[HSEsol] Ti5Co2 in #15, at a pressure of 10 GPa (remark: doubtful: the cell's symmetry or starting geometry may have kept it from a lower structure): density of states within about 0.4 eV of the Fermi level = 0.482 states/eV per atom
[mBEEF] FeNi5 in #65: net magnetic moment = 1.10 μB/atom
[PBEsol+SOC] CsUAuS3 in #63: net magnetic moment = 0.28 μB/atom
[PET-OMAD-S (machine-learned potential)] BaRuN3 in Cmcm: formation energy = -0.31 eV/atom
[LDA] LiGe2As3 in #44 (remark: doubtful: it includes the strain energy of another functional's geometry): formation energy = -0.11 eV/atom
[HSE06] HfNb3O8 in #166, (0001)-plane biaxial strain: +1%: calculated band gap = 0.00 eV
[CHGNet 0.3.0 (machine-learned potential)] Cd2MnReO6 in Fm-3m: volume = 12.9 Å³/atom
[MS0] hexagonal PtSn: volume = 19.8 Å³/atom; vs observed: volume = 19.91 Å³/atom (diffraction)